First-principles data

PBE predicts that tetragonal BeSO4 (at p = 4 GPa) has a computed direct band gap of 7.504 eV. HSE06 gives Ce3HfO8 (P4/mmm) a computed direct band gap of 3.565 eV. optB88-vdW gives GaAlSeS (P3m1) (biaxially strained by -1.2% in the (0001) plane) a computed direct band gap of 1.999 eV. BLYP gives CaBi2O4 (R3m) a computed direct band gap of 2.229 eV. HSE03 predicts that YGaAl2N4 (Pmmm) (on the lattice of YScAl2N4) has a computed direct band gap of 2.460 eV. HSE06 gives SiGe (P3m1) a computed direct band gap of 1.250 eV. r2SCAN predicts that GeSb2S4 (R3m) ((0001) in-plane biaxial strain of +1.5%, no out-of-plane cell relaxation) has a computed direct band gap of 0.221 eV. GW (G0W0 from PBE) predicts that LaTaO4 (P-4m2) (in the unit cell of YTaO4) has a computed direct band gap of 2.921 eV. LAK gives CsKBrI (P4mm) a computed direct band gap of 4.432 eV. GW (G0W0 from PBE) predicts that CdZnTe2 (R3m) has a computed direct band gap of 1.607 eV. PBEsol gives w-BN a computed direct band gap of 8.144 eV. When BN (hexagonal (h-BN), P63/mmc) is measured, the smallest direct gap is 6.45 eV (film, doped, 300 K, photocurrent excitation spectroscopy). PBE gives HfSi3O8 (C2/m) a computed direct band gap of 3.514 eV.